Calculations on AuInS₂ (space group R3̄m) with LAK yield a calculated E_gap of 1.7 eV.

Calculations on TiAs₂S₆ (space group R3) ((0001) in-plane biaxial strain of +1.5%, no out-of-plane cell relaxation) with r²SCANh+SOC yield a calculated E_gap of 2.2 eV.

Calculations on NaLi3Be2S4 (space group Cm) with HSE06 yield a calculated E_gap of 5.1 eV.

Calculations on Re2CoGa (space group F-43m) with PBEsol+SOC yield a calculated E_gap of 0.0 eV.

In the lab, SrZnO2 (Pnma) shows a band gap of 3.95 eV (nanostructure, optical absorption edge). Calculations on SrZnO₂ (space group R3̄m) (under 12 GPa) with DD-RSH-CAM yield a calculated E_gap of 5.7 eV.

With r²SCAN+D4, we obtain for ordered In₀.₄Al₀.₆As₀.₄Sb₀.₆ (space group R3m) (ε_biax = -1.5% in the (0001) plane) a calculated E_gap of 0.7 eV.

Calculations on BaMgZn₂ (space group Amm2) with optPBE-vdW yield a calculated E_gap of 0.0 eV.

With r²SCAN+D3(BJ)+SOC, we obtain for Lu2Sc3In2N7 (space group R3m) a calculated E_gap of 0.9 eV.